Calculated properties

Calculations on AgNCO (space group P21/m, monoclinic) (at 3 GPa) with rev-vdW-DF2 yield a computed smallest direct gap of 3.164 eV.
With r²SCAN+rVV10, we obtain for CdLiBr3 (space group C2/m, monoclinic) a computed smallest direct gap of 3.303 eV.
With HSE06, we obtain for Ga3NAs2 (space group I-4m2, tetragonal) a computed smallest direct gap of 0.269 eV.
With PBE0@PBE, we obtain for Al5Ga3N8 (space group P1, triclinic) (P1 order with 50% unlike pairs) a computed smallest direct gap of 5.315 eV.
With HSEsol, we obtain for CaNa2Ge (space group Fm-3m, cubic) a computed smallest direct gap of 0.330 eV, a hole mass (harmonic mean over directions) of 0.065 m_e, an elastic constant C11 of 26.63 GPa, an elastic constant C12 of 28.84 GPa and an elastic constant C44 of 35.59 GPa.
Experiment gives unstrained GaInS3 (P61) a band gap of 2.73 eV (imaging spectroscopic ellipsometry). With PBEsol+D3, we obtain for GaInS3 (space group Cmc21, orthorhombic) (+1.2% biaxial strain in the (010) plane) a computed smallest direct gap of 1.649 eV.
Calculations on YAgO2 (space group P63/mmc) with HSEsol yield a computed smallest direct gap of 4.275 eV.
In the lab, unstrained SnHgCu2S4 (I-42m) shows an optical gap of 0.9 eV (at an unstated temperature). With HSE06, we obtain for SnHgCu2S4 (space group I-42m, tetragonal) (-3% biaxial strain in the (001) plane) a computed smallest direct gap of 0.824 eV.
When unstrained Ta2O5 (Amm2) is measured, the band gap is 4.0 eV (powder, diffuse reflectance). Calculations on Ta2O5 (space group C2/m) (-1.2% uniaxial strain along [100]) with r2SCAN yield a computed smallest direct gap of 3.734 eV.
With HISS, we obtain for PbSrCu2Lu2S6 (space group Amm2, orthorhombic) (on the lattice of Lu2Cu2SrPbSe6) a computed smallest direct gap of 3.038 eV.
In the lab, unstrained GaInP2 (alloy, F-43m) shows a band gap of 1.9 eV (295 K). With PBE0@PBE, we obtain for CuAu-type GaInP2 (+2.4% biaxial strain in the (001) plane, other dimensions held) a computed smallest direct gap of 2.119 eV.
Calculations on InCd2LiTe4 (space group I-42m, tetragonal) with DD-r²SCANH yield a computed smallest direct gap of 2.259 eV.
With DD-RSH-CAM, we obtain for rocksaline MoMgN2 a computed smallest direct gap of 2.499 eV and a median energy of the optical transitions of 6.003 eV.
Calculations on FeKSe2 (space group C2/c, monoclinic) (+0.75% biaxial strain in the (001) plane) with PBEsol yield a computed smallest direct gap of 0.505 eV.
Calculations on Al2YLaO6 (space group Imm2, orthorhombic) (at 6 GPa) with LAK yield a computed smallest direct gap of 4.775 eV.
In experiments on unstrained PbCl2 (orthorhombic, Pnma), the band gap is 4.86 eV (5 K, from n=1 and n=2 excitons, assumed hydrogenic, exciton series). With GW (G0W0@HSE06), we obtain for orthorhombic PbCl2 (+2.25% shear strain between [010] and [100]) a computed smallest direct gap of 5.810 eV.
Calculations on LiAs3O8 (space group C2/m) (-3% biaxial strain in the (001) plane) with HSE06 yield a computed smallest direct gap of 3.629 eV.
Calculations on ScPb2TaO6 (space group P4/mbm) with HSE06 yield a computed smallest direct gap of 2.856 eV.
Calculations on C6H4BrNO3 (space group P21/c, monoclinic) with HSE06+D3 yield a computed smallest direct gap of 2.463 eV and a hole mass (harmonic mean over directions) of 1.586 m_e.
Calculations on Al3BAs3Sb (space group Amm2, orthorhombic) (-1% uniaxial strain along [001]) with HSE06 yield a computed smallest direct gap of 1.424 eV, an energy relative to the unstrained cell of 0.667 meV/atom and a uniaxial stress, positive in tension of -0.966 GPa.
With r2SCAN, we obtain for BiBa4Te2Br (space group I4/mmm, tetragonal) a computed smallest direct gap of 0.845 eV.
With HSE06, we obtain for Hf2CuScN4 (space group Cmcm, orthorhombic) a computed smallest direct gap of 1.353 eV and a hole mass (harmonic mean over directions) of 0.866 m_e.
Calculations on Bi2ThLi2 (space group P-3m1, trigonal) (at 1 GPa) with LDA (VWN) yield a computed smallest direct gap of 0.871 eV.
Calculations on AlSiSb (space group P3m1, trigonal) (+3% biaxial strain in the (11-20) plane) with HSE06 yield a computed smallest direct gap of 0.312 eV.
Calculations on Mg2SiS4 (space group P-3m1) with PBE0 yield a computed smallest direct gap of 4.093 eV.
With HSE06, we obtain for ZnMgCd6S6Se2 (space group Fmm2, orthorhombic) (+2.4% biaxial strain in the (010) plane) a computed smallest direct gap of 1.899 eV.
Calculations on BiInNaCs (space group R3m, rhombohedral) with r2SCAN yield a computed smallest direct gap of 0.857 eV.
With PBEsol, we obtain for TlLaSeTe (space group P-6m2, hexagonal) (-1.6% biaxial strain in the (0001) plane) a computed smallest direct gap of 1.806 eV.
Calculations on AlGaSTeSe (space group P1, triclinic) (-1% biaxial strain in the (100) plane) with B3PW91 yield a computed smallest direct gap of 3.203 eV and a median energy of the optical transitions of 6.438 eV.
With LDA, we obtain for Pt3TiS8 (space group P-3m1, trigonal) (remark: doubtful: the gap is so narrow that the bands may be crossed or inverted) a computed smallest direct gap of 0.287 eV.
With LDA, we obtain for CaLi2PH (space group Cmcm, orthorhombic) (on the lattice of Li2SrPH) a computed smallest direct gap of 1.282 eV.
Calculations on TiSi2-type Al2Ru (+2% biaxial strain in the (001) plane) with HSE12 yield a computed smallest direct gap of 1.852 eV.